Zn₃SSeTe [Imm2] by PBE -> mean atomic volume 24.7 A^3/atom
ordered Ge₀.₆₂₅Si₀.₃₇₅ [P3m1], pressurized to 1.5 GPa by Tersoff (force field) -> mean atomic volume 21.2 A^3/atom
Zn2SSe [P-4m2] by PBE -> mean atomic volume 21.8 A^3/atom
chalcopyrite ZnSnAs₂ by PBEsol -> mean atomic volume 25.1 A^3/atom; vs expt.: volume = 25.04 Å³/atom (diffraction)
cubic ZrO2 [Fm-3m] by SevenNet-0 (machine-learned potential) -> mean atomic volume 11.4 A^3/atom; vs expt.: volume = 11.34 Å³/atom (diffraction)
La2ScAlO6 [R-3], -0.5% uniaxial strain along [1-100] by PBE -> mean atomic volume 12.3 A^3/atom
ordered Ge₀.₂₅Si₀.₇₅O₂ [C2], -0.8% [100] uniaxial strain by PBEsol -> mean atomic volume 14.4 A^3/atom
Pt₂AgCu₅ [Cmmm] by EAM (force field) -> mean atomic volume 12.7 A^3/atom
In₇P₆As [Cm] by PET-MAD-S 1.6 (machine-learned potential) -> mean atomic volume 26.1 A^3/atom
cubic K₂SnBr₆ [Fm3̄m], -0.75% isotropic strain within the (001) plane by MACE-MPA-0+D3(BJ) (machine-learned potential) -> mean atomic volume 32.3 A^3/atom
CuAu-type CuInSe₂, +3% [001] uniaxial strain by optB88-vdW -> mean atomic volume 26.3 A^3/atom; vs expt.: unstrained CuInSe2 (I-42d): volume = 24.26 Å³/atom (diffraction)
HfNbZr2S8 [C222] by PBEsol -> mean atomic volume 21.3 A^3/atom
PtNiSe2 [R3m] by LDA -> mean atomic volume 17.2 A^3/atom
CoPtSn₄ [P4/mmm] by PBEsol -> mean atomic volume 20.7 A^3/atom
cubic HfO₂ [Fm3̄m], pressurized to 12 GPa by SevenNet-0 (machine-learned potential) -> mean atomic volume 10.4 A^3/atom; vs expt.: HfO2 (Fm-3m) at ambient pressure: volume = 11.15 Å³/atom (diffraction)
ordered In₀.₂₅Sc₀.₅Al₀.₂₅N [P4̄m2], +0.75% isotropic strain within the (001) plane by r2SCAN -> mean atomic volume 13.7 A^3/atom
Hf₃CN₂ [P3̄m1], +0.8% isotropic strain within the (0001) plane by PBE -> mean atomic volume 12.2 A^3/atom
NbN [Fm-3m] by PBEsol -> mean atomic volume 10.7 A^3/atom; vs expt.: volume = 10.52 Å³/atom (diffraction)
ordered Hg₀.₁₂₅Zn₀.₈₇₅Se₀.₅S₀.₅ [Pm] by PET-MAD-S 1.6 (machine-learned potential) -> mean atomic volume 21.9 A^3/atom
LaPt₂Si [R3̄m], +2% [112̄0] uniaxial strain by PBE -> mean atomic volume 20.9 A^3/atom
ordered Ge₀.₇₅Si₀.₂₅O₂ [C2/m], -1.6% [100] uniaxial strain by rigid-ion Morse (force field) -> mean atomic volume 9.1 A^3/atom
ordered In₀.₁₂₅Ga₀.₅Al₀.₃₇₅Sb [R3m], pressurized to 2 GPa by CHGNet 0.3.0 (machine-learned potential) -> mean atomic volume 29.2 A^3/atom
CuPt-ordered Ga2AsSb [R3m] by PBE -> mean atomic volume 26.9 A^3/atom
ordered Cd₀.₅Zn₀.₅SnO₂ [Imm2], pressurized to 6 GPa by LDA -> mean atomic volume 14.1 A^3/atom